Ge5Si (space group P3m1, #156) by PBEsol → min. optical phonon freq. at Γ (imag. as negative) 53.13 1/cm
ordered Hf0.25Ti0.75O2 (space group Cmmm, #65), uniaxially strained by -0.75% along [010] by HSEsol → calculated smallest direct gap 3.575 eV
Hf3SiO8 (space group Pmm2, #25), cell parameters taken from Hf3TiO8 by BLYP → calculated smallest direct gap 2.445 eV
Zn3Cd3MgSe7 (space group R3m, #160), +1.5% equibiaxial strain in (0001) by PBEsol → me* 0.08 m_0
Bi2SnTe4, 2D form by LDA → ionization potential 5.23 eV
Zr3C (space group P6_322, #182) by PBEsol → volume 18.5 Å3/atom
tungsten disulphide (space group P6_3/mmc, #194), uniaxially strained by -2.4% along [11-20] by MACE-MPA-0+D3(BJ) (machine-learned potential) → total energy per atom referenced to zero strain 8.614 meV/atom, σ (uniaxial, tension positive) -6.544 GPa
SnHfS3Se (space group P3m1, #156) by HSE06 → calculated smallest direct gap 2.295 eV
Bi3Te2S (space group P-3m1) by PBE+D3 → min. optical phonon freq. at Γ (imag. as negative) 16.69 1/cm
barium aluminum tantalate (space group Fm-3m, #225) by PBEsol → compression modulus 176 GPa
AlB3N4 (space group Pmm2, #25), 2 GPa by PBE0@PBE → calculated smallest direct gap 4.744 eV
fluorite-type mercury(II) fluoride by PBE → Poisson's ratio (Voigt–Reuss–Hill average) 0.449
Hf2CSi (space group R-3m, #166) by PBE → electronic DOS in a window of about ±0.2 eV centered on the Fermi energy 0.353 states/eV per atom, mean Fermi velocity ⟨vF⟩ 5.949 10⁵ m/s
CsKF2 (space group P4/mmm) by PBE → E_form -2.63 eV atom⁻¹
NbZrN2 (space group P-6m2, #187), uniaxially strained by +1.5% along [11-20] by PBE → volume 11.5 Å3/atom
Mn2SeSO8 (space group Amm2, #38) by LDA → net magnetization 0.83 Bohr magnetons per atom
Sc2Y3In3O12 (space group R3) by RPBE (remark: doubtful: it includes the strain energy of another functional's geometry) → E_form -2.65 eV atom⁻¹
D022 niobium trialuminide by PBE (remark: without LO-TO splitting) → top zone-centre optical mode 352 1/cm
NaLiNb2O6 (space group R3), +1.6% biaxial strain in the (11-20) plane by RPBE → me* 1.12 m_0
HfZrCN (space group P3m1) by PET-MAD-S 1.6 (machine-learned potential) → volume 12.3 Å3/atom
Ge2Sc2Te5 (space group P-3m1), -2.4% biaxial strain in the (0001) plane by rVV10 → calculated smallest direct gap 0.883 eV
cubic BTO, uniaxially strained by -1% along [001] by PBEsol+U → me* 0.62 m_0 [measured: BaTiO3 (P4mm): electron mass 6.5 m_e (n-type)]
cubic barium tin oxide (space group Pm-3m, #221) by GLLB-SC → calculated smallest direct gap 2.677 eV [measured: smallest direct gap 3.1 eV (cubic perovskite, single crystal, optical transmission)]
Pb2Pt (space group P31m, #157) by optB86b-vdW → electronic DOS in a window of about ±0.4 eV centered on the Fermi energy 0.524 states/eV per atom